{"compound": "aluminum niobate", "space_group": "I4_1md", "system": "under +1.5% shear between [001] and [100]", "method": "mBJ", "calculated Eg [eV]": 3.2}
{"compound": "B2PAs", "space_group": "I-42d", "method": "evGW0@PBEsol", "calculated Eg [eV]": 1.9}
{"compound": "Ba2Cr2OSe2F2", "space_group": "I4/mmm", "method": "r2SCAN", "remark": "not the ground state", "calculated Eg [eV]": 0.0}
{"compound": "Zn2SnTe2Se2", "space_group": "P2", "system": "under an applied pressure of 6 GPa", "method": "HSE06", "remark": "doubtful: the k-points may have missed a band edge, or a crossing of bands", "calculated Eg [eV]": 0.5}
{"compound": "MgScAu2", "space_group": "Fm-3m", "method": "HSE06", "calculated Eg [eV]": 0.0}
{"compound": "Rb2Li2SSe", "space_group": "P4mm", "method": "HSE06", "calculated Eg [eV]": 3.5}
{"compound": "CdGe2SeTe2", "space_group": "P3m1", "method": "r²SCAN50", "remark": "doubtful: the k-mesh, or the interpolation on it, may be too coarse", "calculated Eg [eV]": 2.0}
{"compound": "LuNbSi", "space_group": "P4/nmm", "method": "r2SCAN", "calculated Eg [eV]": 0.0}
{"compound": "ZrSi2-type hafnium digermanide", "system": "uniaxially strained by +2% along [001], zero transverse strain", "experiment": "unstrained HfGe2 (Cmcm): band gap = 0 eV (a metal, no gap)", "method": "HSE06", "calculated Eg [eV]": 0.0}
{"compound": "copper(I) tetracyanoborate", "space_group": "P-43m", "method": "HSEsol", "calculated Eg [eV]": 4.9}
{"compound": "Na2HgSiS3Se", "space_group": "Cm", "method": "B1WC", "calculated Eg [eV]": 2.0}
{"compound": "ordered Mg0.5Hg0.5S", "space_group": "R-3m", "method": "HSE06", "calculated Eg [eV]": 2.5}
{"compound": "CdSc2O", "space_group": "R3m", "system": "on the lattice of MgSc2O", "method": "HSE06", "calculated Eg [eV]": 0.0}
{"compound": "Ca3Ti2O7", "space_group": "I4/mmm", "experiment": "Ca3Ti2O7 (Cmc21): band gap = 3.94 eV (single crystal, 300 K, optical absorption)", "method": "HSE06", "calculated Eg [eV]": 3.4}
{"compound": "Pt5Cd", "space_group": "C2/m", "method": "BEEF-vdW", "calculated Eg [eV]": 0.0}
{"compound": "CrO2", "space_group": "Fm-3m", "system": "on the lattice of WO2", "method": "WC", "remark": "doubtful: the gap is so narrow that the bands may be crossed or inverted", "calculated Eg [eV]": 0.1}
{"compound": "CsBeCl3", "space_group": "C2/m", "method": "HSE06", "calculated Eg [eV]": 7.1}
{"compound": "CuAlSTe", "space_group": "Cc", "method": "HSE06", "calculated Eg [eV]": 2.5}
{"compound": "SrMgCu2Zn2", "space_group": "P-3m1", "method": "HSE12s", "calculated Eg [eV]": 0.0}
{"compound": "Ag3Si2", "space_group": "R-3m", "method": "PBEsol", "calculated Eg [eV]": 0.0}
{"compound": "InGaBAlP4", "space_group": "Pm", "method": "HSE06", "calculated Eg [eV]": 1.3}
{"compound": "AlB2-type CrB2", "space_group": "P6/mmm", "system": "+0.75% shear strain between [1-100] and [11-20]", "experiment": "unstrained CrB2 (P6/mmm): band gap = 0 eV (a metal, no gap)", "method": "HISS", "calculated Eg [eV]": 0.0}
{"compound": "Li6YLuAs4", "space_group": "C2/m", "method": "WC", "remark": "doubtful: the gap is so narrow that the bands may be crossed or inverted", "calculated Eg [eV]": 0.1}
{"compound": "Ba3SrAu2O4Br2", "space_group": "Cm", "system": "on the lattice of Ba3SrAu2O4I2", "method": "DD-r²SCANH+SOC", "calculated Eg [eV]": 4.7}